Ge₈SiC₇ (space group P3m1, No. 156), (0001) in-plane biaxial strain of -0.8%
functional: r2SCAN+rVV10
strain component in the direction normal to (0001): 0.099 %

LiBa₂CuAs₂ (space group P-6m2, No. 187)
functional: N12
Hill-averaged shear modulus G_H: 30.82 GPa
Young's modulus (Voigt–Reuss–Hill average): 75.01 GPa
second-order elastic constant C11: 90.09 GPa
second-order elastic constant C12: 22.64 GPa
second-order elastic constant C13: 26.19 GPa

ordered In₀.₇₅Ga₀.₂₅As₀.₂₅Sb₀.₇₅ (space group R3m, No. 160), (10-10) in-plane biaxial strain of -1.6%
functional: PBEsol
volume per atom: 30.9 Å³ per atom

AgReO4 (space group I41cd)
functional: HSE06
remark: doubtful: it relaxed to a cell whose proportions differ from the given one's by over 8%
volume per atom: 18.4 Å³ per atom
measured: AgReO4 (I41/a): volume = 14.18 Å³/atom (297 K, diffraction)

Sc₂NiAlO₆ (space group R3, No. 146)
functional: HSE06
calculated energy gap: 0.00 eV

BaSnScNbO₆ (space group R3m, No. 160)
functional: SevenNet-0 (machine-learned potential)
K_0: 112 GPa

CrPt₆Bi (space group P4/mmm, No. 123)
functional: MACE-MPA-0 (machine-learned potential)
second-order elastic constant C44: 31.50 GPa
Poisson's ratio (Hill): 0.406
polycrystalline longitudinal elastic wave velocity v_l: 3.667 km/s
shear sound speed (polycrystalline): 1.461 km/s
elastic Debye temperature θ_D: 193.2 K

Ag₂CrO₂ (space group P-3m1, No. 164), parallel spin alignment
functional: PBEsol
a: 2.913 Å
unit-cell edge length c: 8.651 Å
crystal density: 7.826 g cm⁻³
mean nearest-neighbour distance: 2.061 Å

PbGeTeO₆ (space group P-6c2, No. 188)
functional: r²SCAN
elastic Debye temperature θ_D: 371.3 K

Pt₇Ni₄ (space group P-1, No. 2), (010) in-plane biaxial strain of -1%
functional: r²SCAN
net spin moment: 0.54 μB per atom

TaMo₆Cr (space group C2/m, No. 12), ordered variant in Cmmm
functional: r²SCAN
electronic DOS in a window of about ±0.4 eV centered on the Fermi energy: 0.547 states/eV per atom

Cu₂TiSeTe₂ (space group Cmc2₁, No. 36)
functional: BEEF-vdW
remark: doubtful: it includes the strain energy of another functional's geometry
formation energy from the elements: -0.37 eV/atom

ZrMnIrGe (space group F-43m)
functional: LDA
volume per atom: 14.2 Å³ per atom

AgCNSe (space group Pnnm), +2.4% biaxial strain in the (010) plane
functional: HSE06
calculated min. direct gap: 3.070 eV

Ta2Si (space group I4/mcm), +0.8% uniaxial strain along [110]
functional: r2SCAN+SOC
electronic DOS in a window of about ±0.2 eV centered on the Fermi energy: 0.406 states/eV per atom
energy difference ΔE with respect to the unstrained lattice: 1.065 meV atom⁻¹
uniaxial tensile stress (negative in compression): 2.739 GPa

NiCu2Sn4 (space group C2/m)
functional: LDA
remark: doubtful: it includes the strain energy of another functional's geometry
formation energy from the elements: -0.11 eV/atom